Calculated properties

Formula  Space group  System  expt.  Functional  Remark  Result
ordered Hg0.4Mg0.6S0.2Te0.1Se0.7  No. 6  -  -  DFT (PBEsol)  -  volume 27.1 A^3/atom
ordered Mg0.6Zn0.4S0.2Te0.8  No. 8  -  -  PET-MAD-S 1.6+D3(BJ) (machine-learned potential)  -  volume 28.9 A^3/atom
Y3C  No. 166  (11-20) facet, t_film = 3.5 Å  -  r2SCAN+SOC  -  electronic density of states near the Fermi level (within about 0.2 eV) 0.810 states/eV per atom
Fe4NiAl5  P4/mmm  (110) surface, 6.1 Å film  -  r2SCAN meta-GGA  -  magnetization M 0.97 μ_B/atom
Sn4ZnCu3Sr2  No. 115  neutral antisite Zn on the Sn sublattice (site 3 of 3), 30 atoms/cell  -  r2SCAN meta-GGA  -  mean outward relaxation of the nearest neighbours around the defect -0.196 angstrom; maximum change in position of a host atom 0.278 angstrom
Heusler InCu2Zr  -  -  volume 16.15 Å³/atom (diffraction)  r2SCAN meta-GGA  -  volume 16.3 A^3/atom
CrMo2W  No. 216  (110) facet, t_film = 4.3 Å  -  r2SCAN meta-GGA  doubtful  theoretical band gap Eg 0.00 eV
IrMgRbCl6  No. 149  -  -  DFT (PBEsol)  without LO-TO splitting  highest phonon wavenumber at q = 0 (without LO–TO splitting) 329 cm-1
Zn6AuAg3Rh2  No. 107  -  -  r2SCAN+SOC  -  ΔEf -0.24 eV atom⁻¹
Sn2Ge6SeS3Te4  Pm  -  -  DFT (PBEsol)  -  volume 24.1 A^3/atom
KIBr  No. 12  -  -  r2SCAN meta-GGA  doubtful  hole effective mass mh* harmonically averaged over directions 2.082 mₑ
ScYO4  No. 8  (010) facet, t_film = 8.9 Å  -  HSE06 hybrid DFT  -  electron affinity χ 1.16 eV
CoMoNb2  No. 225  -  -  SevenNet-l3i5 (machine-learned potential)  -  K0 190 GPa
Sn5Co2Lu3La  No. 8  -  -  BLYP  doubtful: it includes the strain energy of another functional's geometry  ΔEf -0.30 eV atom⁻¹
beta-MoGe2  I4/mmm  Cd substituting for Ge, 1 in 18  -  OFR2  doubtful: it includes the strain energy of another functional's geometry  substitution energy 1.44 eV
Y3Fe8Ni  R-3m  -  -  HISS  -  maximum local spin moment 2.981 μB
Co5Rh3Ru2  No. 156  -  -  WC  -  electronic density of states near the Fermi level (within about 0.4 eV) 1.232 states/eV per atom; DOS spin polarization near EF -10.60 %; maximum local spin moment 1.784 μB
Bi2Ag2Sr  No. 129  -  -  r2SCAN meta-GGA  -  ΔEf -0.38 eV atom⁻¹
SrAlNbO5  C2/c  -  -  HSE06 hybrid DFT  -  theoretical band gap Eg 4.82 eV
Al6GaSb7  No. 160  -  -  r2SCAN meta-GGA  -  unit-cell parameter a 4.364 angstrom; lattice parameter c 74.83 angstrom
GaYO3  No. 15  neutral O vacancy (site 1 of 3), 40 atoms/cell  -  evGW0@r2SCAN  -  theoretical largest spacing between adjacent energy levels near the Fermi level 4.754 eV; theoretical gap between the highest occupied and lowest unoccupied levels 4.754 eV
In2Y6CO  No. 225  neutral In self-interstitial, 30 atoms/cell  -  HSE06 hybrid DFT  -  electronic density of states near the Fermi level (within about 0.4 eV) 0.414 states/eV per atom
MgSnP2O8  C2/m  Ge substituting for P, 1 in 6  -  HSE06 hybrid DFT  -  theoretical largest spacing between adjacent energy levels near the Fermi level 2.545 eV; theoretical gap between the highest occupied and lowest unoccupied levels 2.384 eV; total magnetization of the cell 1 μB; maximum local spin moment 0.746 μB
famatinite-type Cu3SbSe4  -  Ru on the Sb site, substituted fraction x = 1/4  -  r2SCAN meta-GGA  -  electronic density of states near the Fermi level (within about 0.4 eV) 0.374 states/eV per atom